{"formula": "Ti3TaC", "sg": "Pm-3m, no. 221", "xc": "PBEsol", "DOS near EF (about ±0.2 eV) [states/eV per atom]": 0.968, "G_VRH [GPa]": 82.16, "Hill Young's modulus EH [GPa]": 213.8, "elastic tensor component C11 [GPa]": 287.2, "elastic tensor component C12 [GPa]": 125.2, "elastic tensor component C44 [GPa]": 82.94}
{"formula": "Te2O2SeS", "sg": "Pm", "xc": "LDA (VWN)", "remark": "doubtful: it includes the strain energy of another functional's geometry", "energy of mixing ΔE_mix (reference states: TeOSe and TeOS, both in space group P21/m) [meV per atom]": 2.206}
{"formula": "BaLu3", "sg": "P4/mmm, no. 123", "xc": "PET-MAD-S 1.6 (machine-learned potential)", "V/N [Å³ per atom]": 34}
{"formula": "ordered Ga0.25Al0.75N", "sg": "R3m, no. 160", "case": "(0001)-plane biaxial strain: +2%", "xc": "r2SCAN", "V/N [Å³ per atom]": 11}
{"formula": "ordered Mg0.5Cd0.5Se0.75Te0.25", "sg": "Pm, no. 6", "xc": "r2SCAN", "directionally averaged hole effective mass (harmonic mean) [mₑ]": 0.378}
{"formula": "AlGaPBi", "sg": "Cc, no. 9", "xc": "PBEsol+D3(BJ)", "energy of mixing ΔE_mix (reference states: Al2PBi and Ga2PBi, both in space group I-42d) [meV per atom]": 2.785}
{"formula": "Hf5Cr", "sg": "Cmmm, no. 65", "xc": "HSE06", "calculated electronic band gap [eV]": 0.0}
{"formula": "Pb5S2Se2Te", "sg": "R3m", "case": "-1% uniaxial strain along [0001]", "xc": "AM05", "strain energy Es [meV per atom]": 0.426, "longitudinal stress in uniaxial tension (+) or compression (−) [GPa]": -0.470}
{"formula": "KAgC2", "sg": "P4/mmm, no. 123", "case": "-2.25% biaxial strain parallel to (110), zero out-of-plane strain", "xc": "HSE06", "remark": "without LO-TO splitting", "maximum zone-center phonon frequency (no LO-TO splitting) [cm⁻¹]": 2114, "expt.": "unstrained KAgC2 (P4/mmm): highest zone-centre phonon = 1963 cm⁻¹ (Raman)"}
{"formula": "InGaBi2", "sg": "P3m1", "case": "on the lattice of InGaSb2", "xc": "r2SCAN", "average nearest-neighbor distance [Å]": 2.733, "average distance from the Bi site to its 4 nearest neighbors [Å]": 2.754}
{"formula": "Si3Al5", "sg": "Cmmm, no. 65", "xc": "HSE06", "remark": "doubtful", "DOS near EF (about ±0.2 eV) [states/eV per atom]": 0.312}
{"formula": "ordered Mg0.5Zn0.5Te", "sg": "I-42d, no. 122", "case": "(110)-plane biaxial strain: -1%", "xc": "HSEsol+SOC", "remark": "without LO-TO splitting", "maximum zone-center phonon frequency (no LO-TO splitting) [cm⁻¹]": 265}
{"formula": "MgCd2SeSTe", "sg": "Cm", "xc": "WC", "directionally averaged hole effective mass (harmonic mean) [mₑ]": 0.267}
{"formula": "Ca2Pd3Cu", "sg": "R-3m, no. 166", "xc": "r2SCAN", "V/N [Å³ per atom]": 18}
{"formula": "Mo2ZnC", "sg": "P-6m2, no. 187", "xc": "BLYP", "V/N [Å³ per atom]": 14}
{"formula": "Nb3Mo3Al2", "sg": "Pmm2, no. 25", "xc": "MACE-MPA-0 (machine-learned potential)", "V/N [Å³ per atom]": 16}
{"formula": "TiW2N3", "sg": "R32", "xc": "SCAN", "remark": "doubtful: it includes the strain energy of another functional's geometry", "formation energy [eV/atom]": -0.9}
{"formula": "Ge4SF6", "sg": "R3, no. 146", "case": "at p = 6 GPa", "xc": "N12-SX", "calculated electronic band gap [eV]": 3.5}
{"formula": "AlIn3P4", "sg": "P-43m", "xc": "HSE06", "calculated electronic band gap [eV]": 2.1, "expt.": "AlIn3P4 (alloy, P63mc): band gap = 2.05 eV (nanostructure, 300 K, cathodoluminescence)"}
{"formula": "CoPtCu", "sg": "Imm2, no. 44", "xc": "PBEsol", "formation energy [eV/atom]": 0.0}
{"formula": "W2TiSiC4", "sg": "P3m1, no. 156", "case": "(0001)-plane biaxial strain: +2%", "xc": "PBEsol", "remark": "without LO-TO splitting", "maximum zone-center phonon frequency (no LO-TO splitting) [cm⁻¹]": 701}
{"formula": "CsRbLi2Te2", "sg": "P4mm", "xc": "PBEsol", "long-wavelength refractive index n∞ averaged over polarisation directions": 2.174, "ne − no": -0.102}
{"formula": "Rb3MoO3F3", "sg": "R3", "xc": "HSE06", "calculated electronic band gap [eV]": 5.7}
{"formula": "ordered Cd0.8Mg0.2Se", "sg": "R-3m, no. 166", "xc": "SevenNet-l3i5 (machine-learned potential)", "formation energy [eV/atom]": -0.6}
{"formula": "HfSnO4", "sg": "I-4m2, no. 119", "case": "(110)-plane biaxial strain: +1.6%", "xc": "r2SCAN", "remark": "without LO-TO splitting", "maximum zone-center phonon frequency (no LO-TO splitting) [cm⁻¹]": 727}
{"formula": "Ca2Os2Ge2C", "sg": "C2/m, no. 12", "case": "keeping the Ca2Fe2Ge2C lattice", "xc": "PBEsol", "DOS near EF (about ±0.2 eV) [states/eV per atom]": 0.346}
{"formula": "ZrFeCo4", "sg": "F-43m", "xc": "PBEsol", "elastic tensor component C44 [GPa]": 92.39, "highest Gamma-point phonon wavenumber of the calculated cell [cm⁻¹]": 367.0, "maximum local spin moment [μB]": 2.799, "energy of mixing ΔE_mix (reference states: ZrCo5 and ZrFe5, both in space group F-43m) [meV per atom]": -34.16, "Poisson's ratio from the Hill-averaged bulk and shear moduli": 0.316, "speed of sound (longitudinal, polycrystalline) [km/s]": 6.052}
{"formula": "Zr6InZn", "sg": "Pm-3", "xc": "rSCAN", "DOS near EF (about ±0.2 eV) [states/eV per atom]": 0.599}
{"formula": "ZrMoSe3Te", "sg": "P3m1", "case": "-1% biaxial strain in the (0001) plane", "xc": "HSE06", "DOS near EF (about ±0.2 eV) [states/eV per atom]": 0.285}
{"formula": "LaZrSi", "sg": "P4/nmm, no. 129", "xc": "LAK", "DOS near EF (about ±0.2 eV) [states/eV per atom]": 1.187}
{"formula": "PbGe8Si3", "sg": "P3m1, no. 156", "case": "at p = 4 GPa", "xc": "GFN1-xTB (tight binding)", "remark": "without LO-TO splitting", "maximum zone-center phonon frequency (no LO-TO splitting) [cm⁻¹]": 409}
{"formula": "Mo4W5", "sg": "P-3m1, no. 164", "xc": "PET-OMat-S (machine-learned potential)", "formation energy [eV/atom]": 0.0}